Within DFT (PBEsol), IrPtSi2 (Pmn2_1) is found to have an average volume per atom of 14.5 A^3/atom.
Within MACE-MPA-0+D3(BJ) (machine-learned potential), CdSn2ZnO4 (Imm2) (at a pressure of 3 GPa) is found to have an average volume per atom of 15.3 A^3/atom.
Ga3AlN3Sb (P3m1) was studied in PET-OMAD-S (machine-learned potential), where its average volume per atom equals 14.6 A^3/atom.
Within DFT (PBE), Mg2Cd2S3Se (Cmmm) is found to have an average volume per atom of 20.2 A^3/atom.
Within DFT (PBE), In2NiSn (P3m1) (at 4 GPa) is found to have an average volume per atom of 21.2 A^3/atom.
Within PET-OMat-S (machine-learned potential), La2MnFeO6 (Fm-3m) is found to have an average volume per atom of 12.1 A^3/atom.
Within MEAM (force field), Fe4Co3Ni (Im-3m) (-1% uniaxial strain along [111]) is found to have an average volume per atom of 11.5 A^3/atom.
EuPdRuAs2 (P4/nmm) was studied in DFT (PBE), where its average volume per atom equals 19.1 A^3/atom.
Sr3Hf2SnO9 (P4/mmm) was studied in MACE-MPA-0 (machine-learned potential), where its average volume per atom equals 14.1 A^3/atom.
Within DFT (PBE), PbCuH4 (P4/mmm) is found to have an average volume per atom of 10.1 A^3/atom.
Within DFT (r2SCAN), LiGa (Fd-3m) is found to have an average volume per atom of 14.9 A^3/atom. In experiments on it, the volume is 14.54 Å³/atom (diffraction).
Within DFT (r2SCAN), MgGeN2 (P3m1) is found to have an average volume per atom of 11.9 A^3/atom.
Within DFT (PBEsol), CoAgAl2 (P4/mmm) is found to have an average volume per atom of 13.6 A^3/atom.
La3Si2F (P-4m2) was studied in DFT (PBE), where its average volume per atom equals 27.7 A^3/atom.
Li2BiNbO6 (R3) (+0.5% uniaxial strain parallel to [0001]) was studied in PET-OMat-S (machine-learned potential), where its average volume per atom equals 11.6 A^3/atom.
Within PET-OMat-S (machine-learned potential), PbSnO3 (P4mm) is found to have an average volume per atom of 14.3 A^3/atom. Experiment gives PbSnO3 (Fd-3m) a volume of 15.39 Å³/atom (diffraction).
Ba2TiSnO6 (P4/mmm) (+1.6% (100) biaxial strain) was studied in rigid-ion Morse (force field), where its average volume per atom equals 13.7 A^3/atom.
CrNbO4 (I-4m2) (+3% (001) biaxial strain) was studied in DFT (r2SCAN), where its average volume per atom equals 12.4 A^3/atom.
Within DFT (PBE), Ca2Bi2O5 (P2_1/c) is found to have an average volume per atom of 16.7 A^3/atom.
Within vdW-DF, Ti2TaNi2PdGe3 (Amm2) (-0.75% (001) biaxial strain) is found to have an average volume per atom of 15.3 A^3/atom.
Sr2GaTaO6 (I4/m) was studied in DFT (PBEsol), where its average volume per atom equals 12.2 A^3/atom. Measurements on Sr2GaTaO6 (I4/m) find a volume of 12.27 Å³/atom (298 K, diffraction).
Cu2InGaO4 (P-3m1) (-1.2% biaxial strain in the (0001) plane) was studied in DFT (PBE), where its average volume per atom equals 12.6 A^3/atom.
Within spline MEAM (force field), α-Ti is found to have an average volume per atom of 17.4 A^3/atom. In experiments on it, the volume is 17.66 Å³/atom (diffraction).
Within DFT (PBEsol), InGa3AlP5 (R3m) (+0.75% biaxial strain in the (0001) plane) is found to have an average volume per atom of 21.4 A^3/atom.